{"formula": "InGaAlAs3", "sg": "Imm2, #44", "xc": "HSE06@PBE", "calculated bandgap [eV]": 1.2}
{"formula": "AsNbO4", "sg": "Cmcm, #63", "xc": "CHGNet 0.3.0 (machine-learned potential)", "lowest optical-branch frequency at the BZ center (negative for an imaginary mode) [1/cm]": -172.9}
{"formula": "HfTiO4", "sg": "Pmmm, #47", "case": "uniaxial strain ε = -0.75% along [010]", "xc": "rSCAN", "directionally averaged hole effective mass (harmonic mean) [mₑ]": 2.082, "strain energy Es [meV atom⁻¹]": 0.981, "uniaxial stress σ (positive in tension) [GPa]": -3.327}
{"formula": "GdYPt2Pb2", "sg": "R3m", "xc": "PET-OMat-S (machine-learned potential)", "C44 [GPa]": 18.30, "νH": 0.415, "vL (polycrystal) [km s⁻¹]": 2.965, "shear sound speed (polycrystalline) [km s⁻¹]": 1.131, "θD from elastic constants [K]": 129.1}
{"formula": "InAlN2", "sg": "P3m1, #156", "case": "under biaxial strain of -2% in the (0001) plane", "xc": "PBE+D3(BJ)", "strain energy Es [meV atom⁻¹]": 10.56, "direction-averaged in-plane stress σip (positive for tension) [GPa]": -6.711}
{"formula": "beta′-MgAg", "xc": "DFT-PBE", "cell volume per atom [Å3/atom]": 19, "observed": "volume 17.64 Å³/atom (diffraction)"}
{"formula": "La3Tl", "sg": "Pm-3m", "xc": "DFT-PBEsol", "electronic density of states near the Fermi level (within about 0.2 eV) [states/eV per atom]": 1.491, "average Fermi velocity [10⁵ m/s]": 2.781}
{"formula": "CoNi3Si8", "sg": "Pmmm, #47", "xc": "GFN1-xTB (tight binding)", "cell volume per atom [Å3/atom]": 15}